Calculated properties

Formula	Space group	System	Functional	Remark	Result	measured
NiSn4	I4/mmm	+2.4% biaxial strain in the (001) plane, other dimensions held	r²SCAN	-	lowest optical phonon frequency at Γ (imaginary shown as negative) 20.34 cm-1	-
CdPbSSe	P3m1	on the lattice of CdHgSSe	r²SCAN	-	lowest optical phonon frequency at Γ (imaginary shown as negative) -41.90 cm-1	-
orthorhombic Ag2HgGeSe2Te2	#42	-	PET-OMAD-S (machine-learned potential)	without LO-TO splitting	top zone-centre optical mode 235 cm-1	-
MgCd2ZnS4	Pm	-	rMS-RPBEl	-	hole conductivity effective mass (directional harmonic mean) 0.549 m_e	-
monoclinic Bi2S2Te	#12	-	r2SCAN+D3(BJ)	-	calculated VBM–CBM gap 1.40 eV	-
tetragonal zirconium monotelluride (ZrTe)	#129	-2.4% biaxial strain in the (001) plane	vdW-DF3-opt1	-	volume per atom 23.9 Å3/atom	unstrained ZrTe (P-6m2): volume = 23.68 Å³/atom (diffraction)
tetragonal TaRu3Al2	#123	on the lattice of TaRu3In2	GGA-PBEsol	-	density of states N(E) averaged over approximately E_F ± 0.2 eV 0.449 states/eV per atom	-
monoclinic In2CuAg	#6	-	HSE	doubtful	average Fermi velocity 10.04 10⁵ m/s	-
1T-zirconium ditelluride	#164	+3% uniaxial strain along [11-20], other dimensions held	HSE06+D3(BJ)	without LO-TO splitting	top zone-centre optical mode 235 cm-1	-
orthorhombic C2S (Ca2SiO4)	#55	-	vdW-DF-cx	-	volume per atom 11.1 Å3/atom	Ca2SiO4 (P21/c): volume = 12.37 Å³/atom (diffraction)
Cu6In2N	Fm-3m	-	SG4	-	formation energy from the elements 0.19 eV per atom	-
La4Mg3Ga	R-3m	-	PET-OMAD-S (machine-learned potential)	-	C11 67.56 GPa; C12 33.67 GPa; C13 16.66 GPa; C33 84.13 GPa; C44 6.86 GPa	-